DFT results

In the lab, Fe3Si (Fm-3m) shows a formation enthalpy of -93.72 kJ/mol, or -0.2428 eV/atom. Calculations on D03 triiron silicide with revPBE yield a ΔH_f of -0.3 eV atom⁻¹.
Experimentally, AlIr (Pm-3m) has a formation enthalpy of -185.5 kJ/mol (powder, direct synthesis calorimetry). Calculations on CsCl-type AlIr with PBE+D3 yield a ΔH_f of -1.0 eV atom⁻¹.
With rVV10, we obtain for ilmenite sodium metabismuthate in No. 148 a ΔH_f of -1.3 eV atom⁻¹.
With r2SCAN, we obtain for Zn3In2S6 in P3m1 a ΔH_f of -0.8 eV atom⁻¹.
With LDA, we obtain for InSmBa2Te5 in No. 36 a ΔH_f of -1.3 eV atom⁻¹.
With revPBE, we obtain for half-Heusler BiPdLa a ΔH_f of -1.0 eV atom⁻¹.
When AlP (F-43m) is measured, the formation enthalpy is -164.4 kJ/mol (zincblende, 298.15 K). With vdW-DF-cx, we obtain for zinc-blende AlP in F-43m a ΔH_f of -0.6 eV atom⁻¹.
Calculations on alpha′-V2NaO5 with BLYP yield a ΔH_f of -2.5 eV atom⁻¹.